Ba2ZnS3 (space group P-6)
functional: SevenNet-0 (machine-learned potential)
volume: 38 Å³ per atom
lab value: Ba2ZnS3 (Pnma): volume 26.74 Å³/atom (diffraction)

cubic BaNbO$_3$ (space group Pm$\bar{3}$m), at 20 GPa
functional: DFT-r2SCAN
density of states within about 0.2 eV of the Fermi level: 0.218 states/eV per atom

cubic ScRuZn$_2$ (space group Fm$\bar{3}$m)
functional: DFT-PBEsol
density of states within about 0.2 eV of the Fermi level: 1.048 states/eV per atom
mean Fermi velocity: 3.430 10⁵ m/s

trigonal In$_3$PSb$_2$ (space group P3m1)
functional: AM05
density of states within about 0.2 eV of the Fermi level: 0.047 states/eV per atom

TaNbP2 (space group Imm2), +4.5% shear strain between [010] and [001]
functional: DFT-PBE
energy relative to the unstrained cell: 10.48 meV/atom
shear stress: 4.883 GPa

tetragonal Ca$_2$ZrTiO$_6$ (space group P4/mmm), at 3 GPa
functional: rigid-ion Morse (force field)
volume: 13 Å³ per atom

cubic PtCu$_2$Ti (space group F$\bar{4}$3m)
functional: DFT-PBEsol
density of states within about 0.2 eV of the Fermi level: 0.833 states/eV per atom
mean Fermi velocity: 3.360 10⁵ m/s

trigonal ZnGe$_2$SnO$_5$ (space group P3m1)
functional: rev-vdW-DF2
volume: 15 Å³ per atom

LuVO3 (space group Pm-3m), on the lattice of PrVO3
functional: SCAN
remark: doubtful
spin polarisation near the Fermi level: 98.71 %
largest spin moment on one atom: 1.733 μB
lab value: unstrained LuVO3 (Pnma): ordered moment 1.2 μB (single crystal, for V, single-crystal neutron diffraction and spherical neutron polarimetry)

B3 MgO
functional: PBE0
calculated smallest direct gap: 5.903 eV
lab value: MgO (Fm-3m): band gap 7.7 eV (direct, optical)

NbCo2Pt (space group P4/mmm), +2% uniaxial strain along [110]
functional: DFT-PBEsol
density of states within about 0.2 eV of the Fermi level: 0.557 states/eV per atom
mean Fermi velocity: 3.037 10⁵ m/s
spin polarisation near the Fermi level: -35.10 %
largest spin moment on one atom: 0.444 μB
energy relative to the unstrained cell: 5.616 meV/atom
uniaxial stress, positive in tension: 6.890 GPa

hcp Y (space group P63/mmc)
functional: r2SCAN+rVV10
volume: 33 Å³ per atom
lab value: volume 33.18 Å³/atom (diffraction)

AgPO3 (space group Fd-3m)
functional: PET-MAD-S 1.6+D3(BJ) (machine-learned potential)
bulk modulus: 226 GPa

sphalerite (ZnS), -0.8% uniaxial strain along [110]
functional: HSE06@PBE
calculated smallest direct gap: 3.117 eV
lab value: unstrained ZnS (β, F-43m): band gap 3.6 eV (0 K)

6H-SiC, started as P63mc
functional: DFT-PBE
energy relative to the Pmma structure: -772.8 meV/atom

rhombohedral KBe$_2$BO$_3$F$_2$ (space group R32), +1.6% uniaxial strain along [11-20], other dimensions held
functional: PET-OMat-S (machine-learned potential)
energy relative to the unstrained cell: 1.980 meV/atom
uniaxial stress, positive in tension: 3.189 GPa